First-principles data

* alpha-quartz SiO$_2$, (0001)-oriented surface, d$_{slab}$ = 7.4 Å: PBE E$_{vac}$ − E$_{VBM}$ 8.44 eV [measured: SiO2 (amorphous): ionisation energy = 9.4 eV]
* ordered In$_{0.5}$Ga$_{0.5}$S [No. 160], atomically thin sheet, N = 4 layers: PBE+D3(BJ) (remark: doubtful) E$_{vac}$ − E$_{VBM}$ 6.25 eV
* rock-salt SnSe, (001)-oriented surface, d$_{slab}$ = 9.0 Å: PBEsol E$_{vac}$ − E$_{VBM}$ 4.29 eV [measured: SnSe (orthorhombic (GeS-type, Pnma)): ionisation energy = 4.92 eV ((100) face, XPS secondary cut-off)]
* BiSbI$_5$Br, atomically thin sheet: PBE (remark: doubtful) E$_{vac}$ − E$_{VBM}$ 6.45 eV
* Sb2SeTe2 [Pm], sheet, 2 layers: LDA (remark: doubtful) E$_{vac}$ − E$_{VBM}$ 5.28 eV
* YSc4N5 [I4/m], (110) surface, 5.1 Å film: PBEsol E$_{vac}$ − E$_{VBM}$ 3.94 eV
* C [No. 227], (110)-oriented surface, H-passivated thin film, t = 11.4 Å: RPBE E$_{vac}$ − E$_{VBM}$ 3.13 eV
* GaAl2As3, (100) film, about 8 Å thick ({110} on the underlying cubic axes), with P for the outermost As: revPBE E$_{vac}$ − E$_{VBM}$ 5.37 eV
* SnO$_2$, (001) thin film, about 8 Å thick, with selenium in place of the outermost oxygen: HSE06+D3(BJ) E$_{vac}$ − E$_{VBM}$ 6.48 eV
* GeSi2N4 [P21/m], (010) surface, 6.0 Å film: LDA E$_{vac}$ − E$_{VBM}$ 6.29 eV
* ordered WSe$_{1.75}$S$_{0.25}$ [No. 160], atomically thin sheet, 1-layer: LDA (remark: doubtful) E$_{vac}$ − E$_{VBM}$ 5.52 eV
* In$_2$Te$_5$ [No. 36], atomically thin sheet, 1-layer: r2SCAN+D4 E$_{vac}$ − E$_{VBM}$ 5.21 eV
* ordered BiSbSe$_{1.5}$Te$_{1.5}$ [No. 8], atomically thin sheet, 1-layer: HSE06@PBE (remark: doubtful) E$_{vac}$ − E$_{VBM}$ 5.86 eV
* ZnTe, (110)-oriented surface, d$_{slab}$ = 19.7 Å: PBEsol E$_{vac}$ − E$_{VBM}$ 5.18 eV [measured: ionisation energy = 5.75 eV ((110) face)]
* β-CuI [No. 186], (10$\bar{1}$0)-oriented surface, d$_{slab}$ = 10.9 Å: PBEsol E$_{vac}$ − E$_{VBM}$ 4.65 eV [measured: CuI (F-43m): ionisation energy = 6 eV (photoemission threshold)]
* InBP$_2$ [No. 160], (11$\bar{2}$0)-oriented surface, d$_{slab}$ = 5.4 Å: PBE E$_{vac}$ − E$_{VBM}$ 4.14 eV
* CsGeBr2Cl [Cm], (010) surface, 8.0 Å film: HSE06@PBE E$_{vac}$ − E$_{VBM}$ 6.45 eV
* BeZn$_2$S$_2$Te [No. 44], (010)-oriented surface, d$_{slab}$ = 7.8 Å: PBE+D3(BJ) E$_{vac}$ − E$_{VBM}$ 4.83 eV
* CsGaS$_2$-mC16, (001)-oriented surface, d$_{slab}$ = 13.8 Å: PBE E$_{vac}$ − E$_{VBM}$ 5.24 eV
* Na$_2$CoGaO$_4$ [No. 12], (010)-oriented surface, d$_{slab}$ = 5.9 Å: HSE06 E$_{vac}$ − E$_{VBM}$ 5.36 eV
* CdCl2 [R-3m], sheet, 2 layers: rev-vdW-DF2 E$_{vac}$ − E$_{VBM}$ 8.12 eV
* Mg4ZnO5 [Immm], (010) surface, 8.4 Å film: r2SCAN E$_{vac}$ − E$_{VBM}$ 5.09 eV
* WMoS2Se2 [Cm], sheet, 2 layers: LDA (remark: doubtful) E$_{vac}$ − E$_{VBM}$ 5.00 eV
* monoclinic KO$_3$Cl, (010)-oriented surface, d$_{slab}$ = 8.4 Å: LDA E$_{vac}$ − E$_{VBM}$ 6.87 eV
* AlGa5P6 [Cm], (010) surface, 17.5 Å film: revPBE+D3(BJ) E$_{vac}$ − E$_{VBM}$ 5.35 eV
* BiTaTe$_4$ [No. 31], (100)-oriented surface, d$_{slab}$ = 5.8 Å: PBE E$_{vac}$ − E$_{VBM}$ 4.73 eV
* PbBr2 [Cmce], sheet, 3 layers: r2SCAN+rVV10 E$_{vac}$ − E$_{VBM}$ 7.14 eV
* ordered Mg$_{0.5}$Zn$_{0.5}$I$_2$ [No. 10], atomically thin sheet, 1-layer: HSE06@PBE E$_{vac}$ − E$_{VBM}$ 6.76 eV
* InSc2BN4 [Cm], (010) surface, 5.2 Å film: r2SCAN (remark: doubtful: the cells may differ in a second way, such as a distortion that only some of them made, so their differences needn't come from the stated change) E$_{vac}$ − E$_{VBM}$ 4.02 eV
* In2PAs [R3m], (11-20) surface, 6.3 Å film: PBEsol E$_{vac}$ − E$_{VBM}$ 5.07 eV
* Hf3S5Te, sheet: LDA (remark: doubtful) E$_{vac}$ − E$_{VBM}$ 6.07 eV
* β-Si$_3$N$_4$ [No. 176], (0001)-oriented surface, d$_{slab}$ = 5.9 Å: PBE0@PBE E$_{vac}$ − E$_{VBM}$ 7.43 eV